LaNi2P2 (I4/mmm): calculated and measured properties

### Band gap
| source | value | notes |
|---|---|---|
| MS2 | 0.00 eV | calculated |
| MS0 | 0.00 eV | calculated |
| LDA | 0.00 eV | calculated |
| AM05+U | 0.00 eV | calculated |
| r²SCAN | 0.00 eV | calculated |
| v2-sregTM | 0.00 eV | calculated |
| SCAN | 0.00 eV | calculated |
| PBEsol | 0.00 eV | calculated |
| HSE06 | 0.00 eV | calculated |
| HSEsol+SOC | 0.00 eV | calculated |
| WC | 0.00 eV | calculated |
| PBE | 0.00 eV | calculated |
| r2SCAN+SOC | 0.00 eV | calculated |
| r2SCAN+rVV10 | 0.00 eV | calculated |
| lab | 0 eV | metallic, no gap |

### Lattice constant a
| source | value | notes |
|---|---|---|
| r²SCAN | 3.991 Å | calculated |
| PBEsol | 3.961 Å | calculated |
| PBE | 4.01 Å | calculated |
| lab | 4.007 Å | 295 K, X-ray diffraction |
| lab | 4.014 Å | room-temperature powder XRD |

### Debye temperature
| source | value | notes |
|---|---|---|
| PET-OMAD-S (machine-learned potential) | 414.9 K | calculated |
| PBEsol | 466.1 K | calculated |
| r²SCAN | 362 K | calculated |
| lab | 426 K | ThCr2Si2-type body-centred tetragonal, ceramic, calorimetric, low-temperature heat capacity |

### Volume
| source | value | notes |
|---|---|---|
| RPBE | 15.93 Å³/atom | calculated |
| MACE-MPA-0 (machine-learned potential) | 15.29 Å³/atom | calculated |
| LDA | 14.65 Å³/atom | calculated |
| SevenNet-0 (machine-learned potential) | 15.47 Å³/atom | calculated |
| SCAN | 15.31 Å³/atom | calculated |
| PBEsol | 14.92 Å³/atom | calculated |
| r2SCAN+rVV10 | 15.27 Å³/atom | calculated |
| HSEsol | 14.72 Å³/atom | calculated |
| r2SCAN+SOC | 15.44 Å³/atom | calculated |
| r²SCAN | 15.49 Å³/atom | calculated |
| HSE06 | 15.1 Å³/atom | calculated |
| PBE | 15.52 Å³/atom | calculated |
| AM05 | 14.81 Å³/atom | calculated |
| BEEF-vdW | 15.58 Å³/atom | calculated |
| lab | 15.47 Å³/atom | diffraction |

### Resistivity at 300 K
| source | value | notes |
|---|---|---|
| PBEsol | 23.23 μΩ cm | calculated |
| r²SCAN | 32.72 μΩ cm | calculated |
| lab | 152 μΩ cm | polycrystal, 300 K, four-probe ac |

### Lattice constant c
| source | value | notes |
|---|---|---|
| PBE | 9.652 Å | calculated |
| r²SCAN | 9.698 Å | calculated |
| PBEsol | 9.503 Å | calculated |
| lab | 9.632 Å | 295 K, X-ray diffraction |
| lab | 9.604 Å | 295 K, X-ray diffraction |
| lab | 9.647 Å | room-temperature powder XRD |